compound; space group; case; theory; remark; computed band gap Eg [eV]; experiment
fluorite-type strontium chloride; -; -; GW (G0W0@PBE); -; 7.55; band gap 7.5 eV (Cl K and L2)
scandium lutetium oxide (ScLuO3); P3m1; -; HSE06; -; 5.46; -
Y2SiGeO7; Cm; -; r2SCAN; -; 5.11; -
FeLiC2O6; R32; -; PBE; doubtful; 0.49; -
Nb4CN2; I4/mmm; +1.5% biaxial strain in (001), no Poisson relaxation; PBE; -; 0.00; -
PbGe2C; R3m; constrained to the SnGe2C lattice; rev-vdW-DF2; -; 0.00; -
molybdenum diselenide (MoSe2); -; 2D form; HSE06; -; 2.16; -
Zn2Cd2S3Se; P3m1; (0001)-plane biaxial strain: +3%; HSE06@PBE; -; 1.81; -
AlN; Fm-3m; -; HSE06; -; 5.80; AlN (2H, P63mc): band gap 6.2 eV (300 K)
GaInPAs; P3m1; under uniaxial strain of -1% in the [0001] direction; HSE06@PBE; -; 0.86; -
Hf4CoIr3Sb4; P-43m; -1.5% uniaxial strain along [111]; r2SCAN; -; 1.22; -
In4P3As; Cm; -; HSE06; -; 0.90; -